Computed values

* GaAl5Sb4As2 (Pm): PET-MAD-S 1.6 (machine-learned potential) mean atomic volume 27.1 Å3/atom
* ScAuGe (P4/nmm): PET-OMAD-S (machine-learned potential) mean atomic volume 21.1 Å3/atom; vs measured: ScAuGe (P63mc): volume 18.34 Å³/atom (diffraction)
* Hf3GeSi2N8 (Pm): MACE-MPA-0 (machine-learned potential) mean atomic volume 13.7 Å3/atom
* In4Ga2Al2Sb3As5 (Amm2): PBE+D3(BJ) mean atomic volume 28.3 Å3/atom
* Ba2S3 (I4_1md): DFT (r2SCAN) mean atomic volume 29.1 Å3/atom
* SnC3Si20 (P3m1): DFT (PBE) mean atomic volume 18.3 Å3/atom
* CoAuGe2 (Pmn2_1): MACE-MPA-0 (machine-learned potential) mean atomic volume 16.0 Å3/atom
* FeB-type YNi (Pnma): DFT (PBEsol) mean atomic volume 19.3 Å3/atom; vs measured: volume 20.34 Å³/atom (diffraction)